First-principles data

When a Ga atom (bonded to 4 O at 1.87 to 1.92 Å) in amorphous oxide with a metal composition of In:Ga:Zn = 1:2:1 (pristine, quenched model 4) is calculated with r²SCAN with semicore states (remark: such values missed their lab check; a learned potential made the glass), the quadrupole coupling C_Q of ⁷¹Ga is -12.8 MHz. When polar orthorhombic Hf0.5Zr0.5O2 (space group 29) with cation-site Al at 6.25% and compensating O vacancies on 1.56% of the O sublattice ((111) thin film, in-plane biaxial strain +2%, one Hf15Zr15Al2O63 quasirandom supercell, homogeneous ferroelectric switching along the Pbcm path in which O²⁻ penetrates the cation planes) is calculated with r²SCAN+rVV10 (remark: this method missed its lab check; real films switch at far lower fields), the intrinsic coercive field from the path's steepest slope (forward) is 14.0 MV/cm and the intrinsic coercive field from the path's steepest slope (backward) is 16.2 MV/cm. We ran PBEsol ΔSCF on r²SCAN+rVV10 geometries on a surface Zn atom (bonded to 3 O, and to C of the adsorbate; 1.6 Å below the adsorbate-free surface's top heavy atom) beside intact adsorbed InEt3 on pristine am-InGaZnO4 surface (surface concentration Γ = 0.86 nm⁻²) (remark: its lab check passed, but had no case like this; one small patch, and a learned potential made the glass; at best metastable, as a reacted form is lower) and found that its core-level Zn 2p3/2 binding-energy shift (relative to the substrate's own line) is 0.15 eV. When an In atom (bonded to 6 O at 2.10 to 2.28 Å) in amorphous In-Ga-Zn oxide (In:Ga:Zn = 4:1:1) (defect-free, quenched sample 4) is calculated with LAK on r²SCAN geometries (remark: such values missed their lab check, which had only other elements; a learned potential made the glass), the quadrupole coupling C_Q of ¹¹⁵In is -190 MHz. When free-standing 1T-PtS2 monolayer with Ag at the Pt site is calculated with HSE06 hybrid DFT, the most stable charge with Fermi level in mid gap is 0.00 e, the highest stable charge is 1 e and the lowest stable charge is -1 e. When the gas-phase reaction Zr(iPr)(OMe)3 → Zr(OMe)3 + iPr is calculated with ωB97M-V//PBE0-D3(BJ) (remark: not checked against measurements), the bond dissociation enthalpy at 298 K is 258.6 kJ/mol, the Gibbs energy of reaction at 298 K and 1 bar is 201 kJ/mol, the Gibbs energy of reaction at 500 K and 1 bar is 160 kJ/mol and the Gibbs energy of reaction at 700 K and 1 bar is 120 kJ/mol. We ran PBE0-D3(BJ)//ωB97X-D3(BJ) on gaseous InMe2(acac) (name: (acetylacetonato)dimethylindium) (remark: not checked against measurements) and found that its vertical ionization energy is 8.14 eV, its adiabatic ionization energy is 7.81 eV, its adiabatic electron affinity is 0.25 eV and its anion vertical detachment energy is 0.67 eV. When a neutral C atom on As's site in clean GaAs(110) (1.35 nm² cell) is calculated with RPBE//r²SCAN+rVV10 (remark: r2SCAN+rVV10 missed its lab check), the segregation energy from the sixth atomic layer to the top atomic layer (negative if favourable) is 0.45 eV, the segregation energy from the sixth atomic layer to the second atomic layer (negative if favourable) is -0.08 eV, the segregation energy from the sixth atomic layer to the third atomic layer (negative if favourable) is 0.15 eV and the segregation energy from the sixth atomic layer to the fourth atomic layer (negative if favourable) is -0.02 eV. We ran r²SCAN+rVV10 on the ligand transfer F* + SiHCl(CH3)2 → Cl* + SiHF(CH3)2, which hands Cl to a top In atom (originally bonded to 6 F) on InF3 (01-12) surface (1.17 nm² supercell) and found that its Bader charge of the reacting In atom at the transition state is 2.17 e, its Bader charge of the reacting F atom at the transition state is -0.80 e, its Bader charge of the reacting Si atom at the transition state is 2.91 e and its Bader charge of the reacting Cl atom at the transition state is -0.68 e. We ran r2SCAN meta-GGA on W on Si's site in 4H-SiC in P63mc (on the quasi-cubic site of Si, net spin 0 μB at charge +2 and 1 μB at charge +1) and found that its mass-weighted displacement ΔQ between the charge states (+2/+1) is 0.66 amu^½ Å and its largest displacement of an atom between the charge states (+2/+1) is 0.05 Å. When the reaction HfCp(NMe2)3 → C11H22HfN3* + H* (by C-H scission; HfCp(NMe2)3 = (cyclopentadienyl)tris(dimethylamido)hafnium) at a full inhibitor layer of pivalic acid (bound by tBuCOOH → C5H9O2* + ½ H2; 3.8 per nm²) on clean Ru(0001) (surface cell area 1.57 nm²) is calculated with optB88-vdW//r²SCAN+rVV10 (remark: not checked against measurements; a product has no bond to the surface, and might desorb), the reaction energy (from the separated reactants to the adsorbed products) is 0.03 eV. When the electron-induced dipolar dissociation of gaseous RhOI into O⁻ and RhI⁺ is calculated with ωB97M-V//ωB97X-D3(BJ) (remark: not checked against measurements; unsure, as CCSD(T) disagrees; includes a large, rough spin-orbit shift; a ground state's spin is unsure), the thermochemical threshold energy at 0 K is 10.24 eV. We ran DFT (PBEsol) on graphene-supported Sb_6 cluster (not reacted with the substrate) (remark: the same calculation in r2SCAN+rVV10 missed its lab check; the flat form isn't level) and found that its energy of the heaped or upright form less the flat-lying form is -1.98 eV. When interstitial O at the asymmetric 61.9° grain boundary (1 -5 5)/(-7 -1 1) (Σ17) in bcc Mo (site ranked 1 of 60 from the most stable by a learned potential, 0.71 solute atoms per nm²) is calculated with RPBE (remark: not checked against measurements; the solute changed the boundary's structure), the segregation energy from its most stable site in bulk Mo (negative if bound) is -2.27 eV. We ran RPBE on N at the coincidence interface of Ir(111) with Ti-terminated TiN(111) (one solute atom per 1.02 nm², matched at 16:13 surface cells, rotated by 13.9°, TiN strained by 0.8% and 0.8%) (remark: the same calculation in r2SCAN missed its lab check; an idealized interface, with no sites tried inside the TiN; the conductor would break within itself first) and found that its Rice-Wang change in the work of separation per solute atom (negative if embrittling) (solute on the TiN fracture surface) is -2.88 eV. We ran scalar-relativistic r²SCAN on the V + Ba system (two neutral atoms in free space) (lowest-energy electronic solution found) and found that its highest occupied orbital energy (0.7 Å apart) is -3.78 eV, its highest occupied orbital energy (0.8 Å apart) is -3.38 eV, its highest occupied orbital energy (0.9 Å apart) is -3.55 eV, its highest occupied orbital energy (1 Å apart) is -4.15 eV, its highest occupied orbital energy (1.1 Å apart) is -4.14 eV and its highest occupied orbital energy (1.2 Å apart) is -3.52 eV. We ran transition-state theory on optB88-vdW//r²SCAN+rVV10 on MoCl5 adsorbed on a full inhibitor layer of acetic acid (bound by AcOH → C2H3O2* + H*; 3.2 per nm²), less one molecule per cell, on clean C54-TiSi2(001) (surface cell area 1.57 nm²) (remark: not checked against measurements; the slab has a lower form; with estimated vibrations) and found that its Arrhenius activation energy of molecular desorption (400 °C) is 3.68 eV, its log10 of the rate constant of molecular desorption in s⁻¹ (250 °C) is -16.1, its log10 of the rate constant of molecular desorption in s⁻¹ (400 °C) is -8.2 and its log10 of the rate constant of molecular desorption in s⁻¹ (550 °C) is -3.2. We ran DD-PBE0 on HSE06 geometries on the H_{i}-v_{N} complex in β-silicon nitride (charge +1, spin 1/2, on the N site with 3 Si at a mean 1.73 Å, about Cs symmetry, nucleus: Si with 1 H at 1.54 Å and 3 N at 1.70 to 1.71 Å, 3.38 Å from the atom with the most spin) (remark: this charge is never the stable one) and found that its net spin on the atom (in its Voronoi cell) is 0.083 electrons. We ran r²SCAN+rVV10 with HSE06 band edges on a La_{Cd} center in wurtzite cadmium sulphide (μ_i = μ_i(pure element) for every species) (remark: not checked against measurements) and found that its formation energy with Fermi level in mid gap is -3.37 eV and its most stable charge with Fermi level in mid gap is 1 e. We ran r²SCAN+rVV10 on the reaction H(g) + H* → H2(g) (abstraction by a radical) at a surface Al atom on H-covered AlN(0001) surface (fractional H surface coverage 0.75, slab supercell with 1.00 nm² surface area per side) (remark: not checked against measurements) and found that its reaction energy (from the separated reactants to the separated products) is -0.95 eV, its reaction energy (from the separated reactants to the adsorbed products, before desorption) is -1.39 eV and its desorption energy of the gaseous product is 0.44 eV. When a dangling bond on a Si atom back-bonded to three Si atoms, with Cl added, near the interface between HfO2 and Si(001) (0.6 Å deep in Si, interface 1, top HfO2/Si(001) interface) is calculated with HSE06 hybrid DFT (remark: one site in one model; the site was built around H, so may be tight; a lower structure may be missing; not checked against measurements), the passivation reaction energy (negative if exothermic) exchanging atoms with Cl2 molecules (Fermi level at mid-gap of Si) is -1.73 eV and the passivation reaction energy (negative if exothermic) from HCl, releasing 1/2 H2 (Fermi level at mid-gap of Si) is -0.75 eV. We ran rev-vdW-DF2 on monoclinic Nb6C5 in C2/m and found that its volume is 12 Å³ per atom. Experiment gives it a volume of 12.00 Å³/atom (diffraction). When a free-standing (001) film of 6 cation layers cut from brookite (Pbca) TiO2 (indexed on a 9.2 × 5.4 × 5.1 Å cell, in-plane lattice relaxed, with areas as cut, bare) is calculated with PBEsol on r²SCAN+rVV10 geometries (remark: not checked against measurements; these methods wrongly put other TiO2 phases below rutile), the energy relative to the bulk rutile (P42/mnm) phase is 223.8 meV per cation and the energy of the crystal that it was cut from relative to the bulk rutile (P42/mnm) phase is -41.9 meV per cation. When an O atom (bonded to 3 Hf at 2.04 to 2.16 Å; 3.1 Å from the defect's centre; 4.4 Å into the monoclinic HfO2(010) from the electrode's outer plane) at N on O's site (2.1 Å into the monoclinic HfO2(010) from the electrode's outer plane) in a stack of m-HfO2(010) with TiN(001) top and bottom electrodes is calculated with PBEsol ΔSCF on r²SCAN geometries (remark: atoms' shifts narrowly missed their lab check; one small model of the interface; the stack has a lower, rebuilt form; includes a wider rearrangement of the stack; atoms move off their sites), the core-level O 1s binding-energy shift (relative to the same atom without the defect) is 0.97 eV, the initial-state part of the O 1s shift (relative to the same atom without the defect) is 0.84 eV and the final-state (screening) part of the O 1s shift (relative to the same atom without the defect) is 0.13 eV. We ran HSE06+D3(BJ)//r²SCAN+rVV10 on a 2-atom Sn cluster on Si(111), with one H on each top Si atom (lowest form found, unreacted with the surface) (remark: the same calculation in r2SCAN+rVV10 missed its lab check; rests on an intact structure that is metastable against reacting with the surface) and found that its binding energy per atom against isolated adatoms (positive if bound) is 0.79 eV, its energy to detach one atom as an isolated adatom is 1.58 eV and its binding energy per atom against free atoms (positive if bound) is 1.71 eV. When the reaction O-H* + InMe3 → O-InMe2* + CH4 (InMe3 = trimethylindium) on a-SiO2 with a surface OH coverage of 4.1 per nm² (surface cell area 1.45 nm²) is calculated with r²SCAN+rVV10 (remark: one patch of a glass that a learned potential made; the slab has a lower form), the H-C distance at the transition state (a bond that the reaction forms) is 1.48 Å, the In-O distance at the transition state (a bond that the reaction forms) is 3.19 Å, the O-H distance at the transition state (a bond that the reaction breaks) is 1.18 Å, the In-C distance at the transition state (a bond that the reaction breaks) is 2.36 Å, the lower bound on the transition state's imaginary frequency is 867 cm-1 and the zero-point correction to the transition-state energy (relative to the separated reactants) is -0.05 eV. When rutile TiO2 with 1 Ti replaced by Mg and 1 oxygen vacancy in a supercell of 8 formula units ((101) epilayer commensurately strained on SnO2, most stable atomic arrangement identified, sp. gr. P1, crystallographic axes of ideal rutile) is calculated with DFT-LDA (remark: the same calculation in PBEsol on the r2SCAN+rVV10 structure missed its lab check; for one orientation of the dopants), the optical permittivity along a is 5.76, the optical permittivity along b is 5.72 and the optical permittivity along c is 6.74. We ran r²SCAN+rVV10 on the reaction HfCp(NMe2)3 → C11H22HfN3* + H* (by C-H scission; HfCp(NMe2)3 = (cyclopentadienyl)tris(dimethylamido)hafnium) at a full inhibitor layer of trimethoxy(propyl)silane (bound by Si(nPr)(OMe)3 → SiC5H13O2* + CH2O* + ½ H2; 2.0 per nm²) on clean W(110) (surface cell area 1.48 nm²) (remark: not checked against measurements; the inhibitors move aside, over an unknown barrier) and found that its transition-state energy (relative to the separated reactants) is 0.76 eV, its activation barrier (from the adsorbed state) is 1.68 eV and its shift of the transition-state energy by the inhibitor (inhibited less uninhibited surface, each at its best site) is 3.98 eV. We ran optB88-vdW//rev-vdW-DF2 on cod adsorbed on Pt(111) (cod: 1,5-cyclooctadiene) (remark: the same calculation in rev-vdW-DF2 missed its lab check) and found that its adsorption energy (negative if bound) is -2.14 eV and its formation energy (against CH4(g) and H2(g)) is 5.98 eV. We ran PBE0-D3(BJ) on the gas-phase reaction WOCl4 → WOCl3 + Cl and found that its reaction enthalpy at 298 K is 286.5 kJ/mol and its reaction entropy at 298 K and 1 bar is 162 J/(mol K). When thermal ALD of NiSi2 on Si-terminated NiSi2(111) from Ni(dmap)2, then SiCl4, then H2 (doses: 10 Pa for 2 s then 100 Pa for 10 s then 100 Pa for 10 s, with 5 s purges, dmap: 1-dimethylamino-2-propoxide) is calculated with a mean-field microkinetic model on optB88-vdW//rev-vdW-DF2 (worse than guessing on published processes) (remark: this model missed its lab check; growth from the precursor alone may be false; the model has no sink for the precursor's carbon, so any that stays limits growth; some by-products' volatility is assumed; saturation is unsure, as dense layers rebuild the surface; no growth of NiSi2, with solid SiO2 favoured; that may be false, as this functional puts deposition too far uphill; not yet steady), the net Ni growth per cycle (200 °C) is 0.018 atoms/nm², the net Si growth per cycle (200 °C) is 0.00 atoms/nm², the net Ni growth per cycle (300 °C) is 0.00 atoms/nm² and the net Si growth per cycle (300 °C) is 0.033 atoms/nm². We ran LAK on r²SCAN geometries on an O atom (neighbours Ga at 1.88 Å (which has 4 O), In at 2.13 Å (5 O), In at 2.20 Å (5 O), In at 2.59 Å (4 O); 2.74 Å from the defect) at an O vacancy (charge 0; the missing O was bonded to 2 In and 1 Zn; nearest metals In at 2.0 Å, Zn at 2.1 Å, In at 2.6 Å, In at 2.7 Å and Ga at 3.4 Å) in amorphous oxide with a metal composition of In:Ga:Zn = 3:1:1 (remark: such values missed their lab check; a learned potential made the glass; it may ionize in a larger cell) and found that its quadrupole coupling C_Q of ¹⁷O is 2.57 MHz and its field-gradient asymmetry η is 0.37.